Computed values

When Sr(OH)2 (Pnma) is calculated with AM05, the computed minimum direct energy gap is 4.42 eV.

When clinopyroxene LiCrGe2O6 (P21/c, No. 14) is calculated with PBE0, the computed minimum direct energy gap is 5.56 eV.

We ran optB86b-vdW on Mn3Ta2O8 (I41/a, No. 88) and found that its computed minimum direct energy gap is 1.60 eV.

When PbVO2(SeO3)F (Pbca, No. 61) is calculated with PBE+D3, the computed minimum direct energy gap is 2.71 eV.

Experiment gives BiCu3S3 (P212121) a smallest direct gap of 1.18 eV (film, 80 K, optical absorption onset). We ran r2SCAN0 on BiCu3S3 (P212121, No. 19) (at the r²SCAN equilibrium geometry) and found that its computed minimum direct energy gap is 2.71 eV.

As measured, Tl3PS4 (Pnma) has a band gap of 2.0 eV (from S K emission and absorption edges, error 0.2 eV, X-ray emission and absorption). We ran evGW0 on thallium tetrathiophosphate (Pnma, No. 62) (r2SCAN+rVV10 optimized structure) and found that its computed minimum direct energy gap is 3.25 eV.

Measurements on Cs2SnP2Se6 (P21/c) find a band gap of 2.06 eV (monoclinic). We ran B3LYP on Cs2SnP2Se6 (P21/c, No. 14) (r2SCAN+rVV10 optimized structure) (remark: it relaxed far from the starting structure) and found that its computed minimum direct energy gap is 3.10 eV.

In experiments on AgAlS2 (I-42d), the band gap is 3.13 eV (chalcopyrite). When chalcopyrite silver aluminum sulfide is calculated with DFT (LDA), the computed minimum direct energy gap is 1.82 eV.

Measurements on LiSrAlF6 (P-31c) find an optical gap of 10.4 eV (optical absorption edge). We ran MS2 on LiSAF (P-31c, No. 163) and found that its computed minimum direct energy gap is 7.90 eV.

When cesium lithium sulfate (Pnma, No. 62) is calculated with r2SCAN+rVV10, the computed minimum direct energy gap is 6.15 eV.

When calcium metaniobate (Pbcn, No. 60) (at the r²SCAN equilibrium geometry) is calculated with r2SCANh, the computed minimum direct energy gap is 5.18 eV.

When scheelite-type lead molybdate (at the r²SCAN equilibrium geometry) is calculated with G₀W₀@r2SCAN, the computed minimum direct energy gap is 4.48 eV.

Experiment gives NiO (R-3m) a band gap of 3.5 eV (4 K, optical reflectivity). When NiO (Fm-3m) (on the r2SCAN+U structure) is calculated with TASK, the computed minimum direct energy gap is 2.29 eV.

When rock-salt CrN (Fm-3m) is calculated with r2SCANh, the computed minimum direct energy gap is 1.65 eV.

When orthorhombic cadmium stannate (at the r²SCAN equilibrium geometry) is calculated with G₀W₀@r2SCAN, plus r2SCAN's shift by spin-orbit coupling, the computed minimum direct energy gap is 2.20 eV.

When KSbSe2 (P-1) (on the r2SCAN+rVV10 structure) is calculated with CAM-B3LYP, the computed minimum direct energy gap is 4.60 eV.

When Eu2ZnGe2OS6 (P-421m) is measured, the band gap is 2.35 eV (powder, diffuse reflectance). When Eu2ZnGe2OS6 (P-421m, No. 113) is calculated with HSE06+D3, the computed minimum direct energy gap is 1.98 eV.

In the lab, SmScO3 (Pnma) shows a band gap of 5.55 eV (film, ellipsometry). When orthorhombic perovskite samarium scandate (at the r²SCAN equilibrium geometry) is calculated with r2SCANh (remark: 4f levels left out), the computed minimum direct energy gap is 5.93 eV.

As measured, ZrO2 (tetragonal, P42/nmc) has a smallest direct gap of 5.87 eV (film, nanostructure, 5 nm layers in Al2O3 nanolaminate, Al2O3 absorption subtracted, optical transmission and reflection). When tetragonal zirconia is calculated with B3LYP, the computed minimum direct energy gap is 6.07 eV.

Measurements on CdTe (F-43m) find a band gap of 1.5 eV (sphalerite, at Γ). We ran an optimally tuned hybrid with spin-orbit coupling on cubic cadmium telluride (r2SCAN+rVV10 optimized structure) and found that its computed minimum direct energy gap is 1.61 eV.

We ran LC-ωPBE on Pd3P2S8 (P-3m1) (on the r2SCAN+rVV10 structure) and found that its computed minimum direct energy gap is 7.82 eV.

We ran PBE0 on hexagonal perovskite Ba5Ta4O15 (at the r²SCAN equilibrium geometry) and found that its computed minimum direct energy gap is 5.32 eV.

When Pb3Bi(PO4)3 (Cc, No. 9) (at the r²SCAN equilibrium geometry) is calculated with HLE17, the computed minimum direct energy gap is 4.67 eV.

Experiment gives NaAl11O17 (P63/mmc) a band gap of 6.0 eV (β-alumina). We ran DFT-HSE06 on NaAl11O17 (P63/mmc) and found that its computed minimum direct energy gap is 6.48 eV.

When α-aluminum oxyhydroxide is calculated with vdW-DF3-opt2, the computed minimum direct energy gap is 5.78 eV.

In experiments on CsGeI3 (R3m), the band gap is 1.6 eV. We ran DFT-HSE06 on cesium germanium iodide (R3m, No. 160) and found that its computed minimum direct energy gap is 1.47 eV.

In the lab, ThO2 (Fm-3m) shows a band gap of 5.75 eV. When ThO2 (Fm-3m) is calculated with r2SCANh, the computed minimum direct energy gap is 5.91 eV.

When spinel MnV2O4 is calculated with PBE0, the computed minimum direct energy gap is 3.48 eV.

We ran r2SCAN+D4 on MnNb2O6 (Pbcn) and found that its computed minimum direct energy gap is 2.07 eV.

We ran DD-RSH-CAM with spin-orbit coupling on CaZn2P2 (P-3m1, No. 164) (at the r²SCAN equilibrium geometry) and found that its computed minimum direct energy gap is 2.13 eV.

We ran DFT-HSE06 on orthorhombic silicon diselenide and found that its computed minimum direct energy gap is 3.47 eV.

We ran G₀W₀@PBE on spinel zinc gallate (Fd-3m, No. 227) (at the r²SCAN equilibrium geometry) and found that its computed minimum direct energy gap is 4.88 eV.